Calculated properties

At the DFT (PBE) level, Ge5SiN8 (F-43m) (-3% biaxial strain in the (001) plane) shows an electron effective mass of 0.38 mₑ. According to r2SCAN meta-GGA, tetragonal YNbO4 (yttrium niobium oxide) (#115) has a cell volume per atom of 11 A^3/atom. Experiment gives YNbO4 (C2/c) a volume of 12.36 Å³/atom (diffraction). According to r2SCAN meta-GGA, rhombohedral Sc2InAlO6 (scandium indium aluminum oxide) (#146) (+2% biaxial strain in the (0001) plane, other dimensions held) has an electron effective mass of 0.50 mₑ. At the DFT (PBEsol) level, cubic perovskite RbZnF3 (+2% biaxial strain in the (110) plane, other dimensions held) shows a static dielectric constant κ of 9. At the PET-OMat-S (machine-learned potential) level, monoclinic ordered MgS0.8Se0.2 (#8) shows a cell volume per atom of 24 A^3/atom. According to optB88-vdW, monoclinic TiSiO4 (#5) (-1% biaxial strain in the (010) plane) (remark: doubtful) has a direction-averaged hole mass mh (harmonic mean) of 2.181 mₑ. According to PW91, hexagonal TiNbAlC (titanium niobium aluminum carbide) (#187) (+1% biaxial strain in the (0001) plane, other dimensions held) has an average DOS within approximately ±0.2 eV of the Fermi level of 0.364 states/eV per atom. At the MACE-MPA-0 (machine-learned potential) level, Bi-I shows a bulk modulus of 31 GPa. In the lab, it shows a bulk modulus of 31.5 GPa (I).